First-principles data

* Li2SiO3 (space group Cmc21), -0.8% biaxial strain in the (100) plane: LDA calculated band gap 5.43 eV
* TeO₃ (space group R3̄c), biaxially strained by -4.5% in the (0001) plane, cell otherwise fixed: GW (G0W0 from PBE) calculated band gap 3.26 eV; vs experiment: unstrained TeO3 (VF3-type rhombohedral (phase I, beta-TeO3), R-3c): band gap = 3.25 eV (powder)
* SnSi₃ (space group R3m): rVV10 calculated band gap 0.20 eV
* Li₂NbBiO₆ (space group R3̄), uniaxial strain ∥ [0001]: +0.75%: PBE0@PBE calculated band gap 3.65 eV